Calculated properties

When Bi2InTe4 [R-3m, #166] (R-3m ordered phase, 20% dissimilar pairs) is calculated with rev-vdW-DF2, the formation energy is -0.2 eV per atom.
When Al4Ni3Rh [P4/mmm, #123] is calculated with HSE06 (remark: without LO-TO splitting), the highest zone-center phonon is 399 cm⁻¹.
When Pt2HfS6 [P-31m, #162] is calculated with MACE-MPA-0+D3(BJ) (machine-learned potential), the bulk modulus is 43 GPa.
When PbB2ZrO6 [R-3, #148] (at a pressure of 4 GPa) is calculated with HSE06, the lattice constant a is 5.046 Å, the lattice constant c is 16.36 Å, the density is 5.746 g/cm³, the mean distance to the nearest neighbour is 1.560 Å, the shortest distance from Pb to its first shell of neighbours is 2.572 Å and the longest distance from Pb to its first shell of neighbours is 2.572 Å.
When C16H11BrO [P21/c, #14] (at a pressure of 1 GPa) is calculated with r2SCAN+D3(BJ)-ATM, the hole mass (harmonic mean over directions) is 3.568 m_e.
We ran HSE06 on NiCaBr6 [R-3, #148] and found that its bulk modulus is 23 GPa.
We ran r2SCAN on Ni2Fe2Co3Mn [P-4m2, #115] (remark: not the ground state; doubtful) and found that its orbital moment of the most magnetic element is 0.054 μB.
When SrBa2Br6 [P-62m, #189] is calculated with AM05, the electron effective mass is 0.52 electron masses.
We ran PBEsol on SnAg2BeTe4 [C2, #5] and found that its volume is 29 Å³ per atom.
We ran PBEsol on Mn2B2Si [Cmmm, #65] and found that its lattice constant a is 2.919 Å, its lattice constant b is 10.64 Å, its lattice constant c is 2.713 Å, its density is 6.291 g/cm³ and its mean distance to the nearest neighbour is 1.986 Å.
When Ga5Sb2AsS3 [Pmm2, #25] is calculated with r2SCAN, the calculated band gap is 0.5 eV.
When zirconium(IV) molybdate [P-3m1, #164] is calculated with LDA, the volume is 15 Å³ per atom. As measured, ZrMo2O8 (C2/c) has a volume of 13.00 Å³/atom (diffraction).